Formula	Space group	System	Method	Result	experiment
Al3B2P5	R3m, #160	-	r²SCAN	directional harmonic mean hole mass ⟨1/mh*⟩⁻¹ 0.348 mₑ	-
Fe6BGe2	P-62m, #189	-	r2SCAN+rVV10	atomic volume 11 Å³/atom	-
Hg2Cd3Te5	R3m, #160	-	PBEsol	atomic volume 34 Å³/atom	-
Ba2MgCrO6	Fm-3m	-	PET-MAD-S 1.6 (machine-learned potential)	G_Hill 86.89 GPa; Young's modulus (Voigt–Reuss–Hill average) 215.1 GPa; isotropic Poisson ratio (VRH) 0.238; longitudinal sound velocity vl (polycrystalline) 6.510 km/s; aggregate shear-wave velocity VS 3.818 km/s; Debye characteristic temperature from elastic data 543.7 K	-
Rh3NbGe2	P4/mmm, #123	-	r²SCAN	D(E) averaged from about 0.2 eV below to about 0.2 eV above EF 0.805 states/eV per atom	-
GaAl7P3As4Sb	Pm, #6	-	PBEsol+D3	directional harmonic mean hole mass ⟨1/mh*⟩⁻¹ 0.268 mₑ	-
PdKRbBr3Cl	Pm, #6	-	PBEsol	compression modulus 12 GPa	-
MgSbAs	I212121	-	HSE06	calculated band gap 1.4 eV	-
Cr2MoRu	R-3m	on the lattice of Cr2MoFe	r²SCAN	D(E) averaged from about 0.4 eV below to about 0.4 eV above EF 1.362 states/eV per atom; highest Γ-point phonon frequency of the simulation cell 258.6 cm^-1	-
SnMg2GeS6	R3, #146	-	GW (G0W0@HSE06)	calculated band gap 2.5 eV	-
TaRh3	P63/mmc	on the lattice of WRh3	HSE06	lowest ω_opt(Γ) (< 0 if imaginary) 109.5 cm^-1	-
BeO	I4/m	+4.5% biaxial strain in the (001) plane	PET-MAD-S 1.6+D3(BJ) (machine-learned potential)	elastic strain energy 37.44 meV atom⁻¹; mean biaxial stress (tension positive) 15.79 GPa	-
CdTa3	Cmmm, #65	-	HSE06	calculated band gap 0.0 eV	-
Zn4Se3Te	Pmm2	-	HSE06	calculated band gap 2.2 eV	-
Sn4Ge7Si	P3m1, #156	-3% biaxial strain in the (0001) plane	MACE-MPA-0 (machine-learned potential)	elastic strain energy 17.03 meV atom⁻¹; mean biaxial stress (tension positive) -3.441 GPa	-
double perovskite NbScBa2O6	-	at 16 GPa	r²SCAN	length of lattice vector a 8.020 Å; ρ_calc 6.547 g/cc; nearest-neighbor distance averaged over all atoms 2.144 Å; shortest Sc nearest-neighbour distance 2.051 Å; first-shell Sc bond distance (max.) 2.051 Å; change in cell volume -7.945 %	NbScBa2O6 (Fm-3m) at ambient pressure: a = 8.234 Å (X-ray powder diffraction)